First-principles data

* PbSi2O5 (Pmn21): r2SCAN volume 14.6 Å³ per atom
* LuSF (P4/nmm): r2SCAN volume 15.3 Å³ per atom [experiment: LuSF (R-3m): volume 18.72 Å³/atom (diffraction)]
* strontium pyrotantalate (Sr2Ta2O7) (Fd-3m): r2SCAN volume 13.7 Å³ per atom [experiment: Sr2Ta2O7 (Cmc21): volume 13.84 Å³/atom (diffraction)]
* NiPtSn2 (P-6m2): r2SCAN volume 18.6 Å³ per atom
* potassium lanthanum fluoride (KLaF4) (P4/mmm): r2SCAN volume 17.2 Å³ per atom
* K2BaV4N8 (P4mm): r2SCAN volume 15.4 Å³ per atom
* BaCeN2 (P63/mmc): r²SCAN+rVV10 volume 18.2 Å³ per atom
* YCu2O2Cl (Cmmm): r2SCAN volume 16.9 Å³ per atom
* YZrSb (I4/mmm): r2SCAN volume 25.4 Å³ per atom
* LaNi3Zn2 (P6/mmm): PBEsol volume 14.9 Å³ per atom
* SrCl2·2H2O (C2/c): r²SCAN+rVV10 volume 13.1 Å³ per atom [experiment: volume 13.23 Å³/atom (2 K, diffraction)]
* chalcopyrite CuInS2 (I-42d): HSE06 volume 21.6 Å³ per atom [experiment: volume 21.04 Å³/atom (diffraction)]
* RhIr2Pt2 (I4/mmm): r2SCAN volume 14.6 Å³ per atom
* EuFeF6 (R-3): r2SCAN volume 16.4 Å³ per atom
* AcIn3 (Pm-3m): r²SCAN+rVV10 volume 29.0 Å³ per atom
* lead monobromide (PbBr) (I4/mmm): r²SCAN+rVV10 volume 35.3 Å³ per atom
* grossite calcium dialuminate: r²SCAN+rVV10 volume 12.3 Å³ per atom [experiment: volume 12.42 Å³/atom (295 K, diffraction)]
* DyMnSi (Pnma): r2SCAN volume 19.0 Å³ per atom
* BaAcAl6 (Pmm2): r2SCAN volume 25.2 Å³ per atom
* Ni2Th2CmN5 (Immm): r2SCAN volume 13.4 Å³ per atom
* YBiO4 (P2/c): r²SCAN+rVV10 volume 13.0 Å³ per atom
* Ho2LuNi2 (P4/mbm): r2SCAN volume 20.9 Å³ per atom
* Cr2BeB2 (P4/mbm): PBE volume 8.3 Å³ per atom
* BeRh2O4 (Fd-3m): r2SCAN volume 9.6 Å³ per atom